Calculations on bcc sodium with SCAN yield a P-wave velocity of 3.23 km/s, a shear wave velocity of 1.58 km/s and a Debye temperature θ$_{D}$ of 147 K. Experimentally, Na (Im-3m) has a longitudinal speed of sound of 3310 m/s, or 3.31 km/s (bcc), a transverse speed of sound of 1620 m/s and a Debye temperature of 158 K (bcc).

Calculations on beta-CdP2 (P43212) with r²SCANh yield an average volume per atom of 23 Å3/atom. When CdP2 (P43212) is measured, the volume is 23.04 Å³/atom (diffraction).

With r²SCAN+rVV10, we obtain for tetragonal potassium copper fluoride (I4/mcm, #140) (remark: in its own antiferromagnetic order) a magnetic moment per atom of 0.0 μB per atom.

Calculations on NaCl-type rubidium hydride with DFT-PBEsol yield an average volume per atom of 26 Å3/atom. Experiment gives RbH (Fm-3m) a volume of 27.50 Å³/atom (diffraction).

With r²SCAN0, we obtain for cadmium chromium selenide spinel a calculated E$_{g}$ of 2.1 eV. Experiment gives it a band gap of 1.3 eV (spinel, 298 K, approximate).

With optB86b-vdW, we obtain for L12 Fe$_{3}$Pt (Pm$\bar{3}$m, #221) a magnetic moment per atom of 2.1 μB per atom. Experimentally, it has a saturation moment per atom of 2.2 μB (Cu3Au (L1_2) type, ordered, extrapolated to 0 K, magnetization).

With PBE0, we obtain for BGO (bismuth germanate) an E$_{form}$ of -1.5 eV per atom.

With revPBE+D3, we obtain for Na$_{2}$In$_{2}$GeS$_{6}$ (Cc, #9) an average volume per atom of 24 Å3/atom. As measured, it has a volume of 25.07 Å³/atom (293 K, diffraction).